1. Ni4Si3Ge (Pm), -1.5% biaxial strain in the (010) plane: PBE longest distance from Si to its first shell of neighbours 2.752 Å, strain normal to the (010) plane 2.042 %
2. MoS₂Te₂W (P3m1), (0001) plane strained biaxially by -1.5%: PBE+D3(BJ) energy relative to the unstrained cell 6.711 meV/atom, mean in-plane stress, positive in tension -3.454 GPa
3. F₈K₂MnNi (P2₁/c): r²SCAN magnetic moment 0.4 μB/atom
4. ordered GaSe₀.₂₅S₀.₇₅ (P3m1): PBE+D3(BJ) (remark: without LO-TO splitting) highest zone-center phonon 350 cm-1
5. ordered Zn₀.₅Cd₀.₅O (P4/mmm), external pressure of 6 GPa: PBEsol volume 11 Å³/atom
6. AgF₂H (R3̄m): PBEsol elastic constant C33 71.82 GPa, elastic constant C44 3.49 GPa
7. O₂Ru (Pa3̄): PBE (remark: doubtful: it includes the strain energy of another functional's geometry) formation energy -0.9 eV/atom [observed: O2Ru (P42/mnm): formation enthalpy = -305.1 kJ/mol (298 K, Kubaschewski thermochemical tables)]
8. FeI₂O₆ (P2₁): PBE+U formation energy -1.0 eV/atom
9. orthorhombic perovskite GeMgO₃, uniaxial strain ∥ [001]: +1.5%: PBEsol longest distance from Ge to its first shell of neighbours 1.927 Å, mean transverse strain -0.336 %
10. SiWO5 (I4mm): CHGNet 0.3.0 (machine-learned potential) lowest optical phonon at the zone centre (negative if imaginary) -26.64 cm⁻¹
11. MgSiN2 (P3m1), +1.5% biaxial strain in the (0001) plane: PBE energy relative to the unstrained cell 5.332 meV/atom, mean in-plane stress, positive in tension 5.063 GPa
12. ordered Hf₀.₄Ti₀.₆N (Immm), (001) plane strained biaxially by +1.6%: r²SCAN volume 11 Å³/atom
13. CoMnNiPt (Pmmm): PBE longest distance from Ni to its first shell of neighbours 2.625 Å
14. Ge3C5 (P-43m): PBEsol (remark: without LO-TO splitting) highest zone-center phonon 830 cm-1
15. AlFe (Pm3̄m), (110) plane strained biaxially by +1%: PBE magnetic moment 0.4 μB/atom
16. HfO₂ (Pnma): PBE0 calculated smallest direct gap 6.825 eV [observed: HfO2 (phase not stated): smallest direct gap = 5.9 eV]
17. ordered InTe₀.₅Se₀.₅ (Cm), applied [001]–[010] shear of +2.25%: PBE0@PBE calculated band gap 1.4 eV
18. Cu₅Ni₄Sn₃ (P3m1): LAK (remark: doubtful: it includes the strain energy of another functional's geometry) formation energy 0.1 eV/atom
19. CSi₇ (P4̄3m), (111) plane strained biaxially by +0.8%: GFN1-xTB (tight binding) density of states within about 0.2 eV of the Fermi level 0.140 states/eV per atom, energy relative to the unstrained cell 1.597 meV/atom, mean in-plane stress, positive in tension 1.683 GPa
20. AgAu₂Sn (Amm2), uniaxial strain ∥ [001]: +4.5%: MACE-MPA-0 (machine-learned potential) energy relative to the unstrained cell 2.355 meV/atom, uniaxial stress, positive in tension 0.776 GPa
21. Fe₁₂Re₁₂W₅ (I4̄3m): PBE largest spin moment on one atom 1.860 μB
22. Ge₆HfTa₂ (C222): optB88-vdW density of states within about 0.2 eV of the Fermi level 0.263 states/eV per atom
23. NaKTaNbO6 (R3): PBEsol (remark: doubtful) hole mass (harmonic mean over directions) 4.275 m_e
24. CdP₄Pb₃Ta (P4̄3m), external pressure of 8 GPa: PBEsol lattice constant a 6.053 Å, density 7.777 g/cm³, mean distance to the nearest neighbour 2.522 Å, mean distance from the Cd site to its 10 nearest neighbours 2.990 Å
25. O₉TeW₂ (Cmmm): PET-OMat-S (machine-learned potential) bulk modulus 201 GPa
26. orthorhombic CrVO4 (Cmcm), +2.4% biaxial strain in the (010) plane, other dimensions held: PBEsol (remark: not the ground state) magnetic moment 0.5 μB/atom
27. GeSn₂Te₃ (P3̄m1), (0001) plane strained biaxially by -1%: MS2 mean in-plane stress, positive in tension -0.776 GPa
28. CuRh (Cmmm): PBEsol density of states within about 0.2 eV of the Fermi level 1.270 states/eV per atom, mean Fermi velocity 3.476 10⁵ m/s
29. AlGaAs2 (P3m1): RPBE lowest optical phonon at the zone centre (negative if imaginary) 65.12 cm⁻¹
30. ZrW3C4 (R-3m): SevenNet-l3i5 (machine-learned potential) bulk modulus 305 GPa
31. GeSb2Te4, sheet, +1% uniaxial strain in its plane, at right angles to a shortest lattice vector, other dimensions held: PBEsol energy relative to the unstrained cell 0.499 meV/atom, uniaxial stress, positive in tension 0.931 N/m
32. MoNiPt (Imm2): PBEsol density of states within about 0.2 eV of the Fermi level 0.671 states/eV per atom, mean Fermi velocity 4.240 10⁵ m/s